DFT results

Cs3TeI (space group Pnma) was studied in GGA-PBE, where its atomic volume equals 59 Å3/atom. Cs2Ag2HfTe4 (space group P4_2/mcm, tetragonal) was studied in GGA-PBE, where its atomic volume equals 38 Å3/atom. Pb3Tc4O12 (space group P4/mmm, tetragonal) was studied in GGA-PBEsol, where its atomic volume equals 12 Å3/atom. Within GGA-PBE, Ta4NbSi2B (space group Ima2, orthorhombic) is found to have an atomic volume of 15 Å3/atom. In the lab, BiBr3 (C2/m) shows a volume of 36.37 Å³/atom (diffraction). BiBr3 (space group P4_2/m, tetragonal) was studied in r2SCAN+D4, where its atomic volume equals 31 Å3/atom. Na2MgSnS4 (space group P2/m) was studied in r²SCAN, where its atomic volume equals 20 Å3/atom. Within r²SCAN, Ca2Co3Zn14 (space group R-3m) is found to have an atomic volume of 15 Å3/atom. Within HSE, Li2MgS2 (space group P-3m1) is found to have an atomic volume of 16 Å3/atom. When ScNi (Pm-3m) is measured, the volume is 15.94 Å³/atom (diffraction). Within GGA-PBE, ScNi (space group Pm-3m, cubic) is found to have an atomic volume of 16 Å3/atom. Within r²SCAN, ordered In0.75Ga0.25S (space group P2_1/m, monoclinic) is found to have an atomic volume of 24 Å3/atom. Within r²SCAN, RbFeW2O8 (space group P-3m1, trigonal) is found to have an atomic volume of 18 Å3/atom. Within r2SCAN+rVV10, NaAgI2 (space group P3m1, trigonal) is found to have an atomic volume of 38 Å3/atom. MnV(BO3)2 (space group P-1, triclinic) was studied in r2SCAN+rVV10, where its atomic volume equals 9 Å3/atom. Within r2SCAN0, NaGaF4 (space group I4_1/a, tetragonal) is found to have an atomic volume of 12 Å3/atom. Within r2SCAN+rVV10, LiNb2Se4 (space group Pnnm, orthorhombic) is found to have an atomic volume of 20 Å3/atom. As measured, CsPbCl3 (Pm-3m) has a volume of 35.22 Å³/atom (diffraction). CsPbCl3 (space group P2_1/m, monoclinic) was studied in r2SCAN+rVV10, where its atomic volume equals 34 Å3/atom. Within r²SCAN, YRhB (space group C2/c) is found to have an atomic volume of 16 Å3/atom. Within r2SCAN+rVV10, Na2AlF5 (space group P4/mmm) is found to have an atomic volume of 13 Å3/atom. Within r²SCAN, K2CuNbSe4 (space group Fddd, orthorhombic) is found to have an atomic volume of 30 Å3/atom. Within r2SCAN+U, FePdPt2O6 (space group Cmmm) is found to have an atomic volume of 11 Å3/atom. Cs2PdF4 (space group P4_2/mnm, tetragonal) was studied in r2SCAN+rVV10, where its atomic volume equals 23 Å3/atom. Within GGA-PBE, CsLi4F5 (space group P-42m) is found to have an atomic volume of 15 Å3/atom. LaCuH (space group P4/mmm) was studied in r²SCAN, where its atomic volume equals 17 Å3/atom. Rb2KCoF6 (space group Immm, orthorhombic) was studied in r2SCAN+U, where its atomic volume equals 17 Å3/atom.